Simulation summary

Measurements on LaRbS2 (R-3m) find an optical gap of 3.84 eV (at room temperature, from photoluminescence excitation spectra, on an Eu-doped single crystal). At the GW (G0W0 from r2SCAN) level, LaRbS2 in R-3m, no. 166 shows a calculated energy gap of 3.83 eV. According to HSE, the (010) CuV5 surface in Cmmm, no. 65 (12.0 Å thin film) has a calculated energy gap of 0.00 eV. According to HISS, the (001) HfCu2SSe2 surface in C2/m, no. 12 (13.3 Å thin film) has a calculated energy gap of 1.76 eV. According to HSE, the (010) Sn4AgAuNi2 surface in C2/m, no. 12 (10.2 Å thin film) has a calculated energy gap of 0.00 eV.